First-principles data

According to r2SCAN+D4, KZn4(BO3)3 [P2/c, #13] has an E_form of -2.15 eV/atom. According to optB86b-vdW, beta-CdTeO3 has an E_form of -1.22 eV/atom. Measurements on CdTeO3 (amorphous) find a formation enthalpy of -618 kJ/mol. According to BEEF-vdW, with its ensemble's spread, D023 HfAl3 has an E_form of -0.40 eV/atom. Experimentally, HfAl3 (I4/mmm) has a formation enthalpy of -148 kJ/mol (powder, 300 K, high-temperature direct drop calorimetry). According to DFT (LDA), ceria (CeO2) [Fm-3m] has an E_form of -3.77 eV/atom. In the lab, it shows a formation enthalpy of -1083 kJ/mol (298.15 K). At the r2SCAN0 level, the europium tungsten oxide Eu2W3O12 [C2/c, #15] shows an E_form of -2.62 eV/atom. According to LAK, Cr3Ir [Pm-3n] has an E_form of -0.01 eV/atom. According to RPBE, D03 Fe3Ga has an E_form of -0.08 eV/atom. According to r2SCAN+D3, ulexite (NaCaB5O6(OH)6·5H2O) has an E_form of -1.75 eV/atom. At the optB86b-vdW level, B1 MnO shows an E_form of -1.41 eV/atom. Experiment gives it a formation enthalpy of -385 kJ/mol (cubic, 298 K). According to r2SCAN+U, NiWO4 [P2/c] has an E_form of -1.94 eV/atom. When it is measured, the formation enthalpy is -1128.4 kJ/mol, or -1.9492 eV/atom (298 K). According to PET-MAD (a learned potential that was trained on r2SCAN), at its own relaxed structure and not DFT's, B1 LaN has an E_form of -1.62 eV/atom. When it is measured, the formation enthalpy is -71 kcal/mol (298 K). At the r2SCAN+U+rVV10 level, the manganese bromide MnBr2 [P-3m1, #164] shows an E_form of -1.26 eV/atom. In experiments on it, the formation enthalpy is -384.9 kJ/mol (hexagonal, 298 K).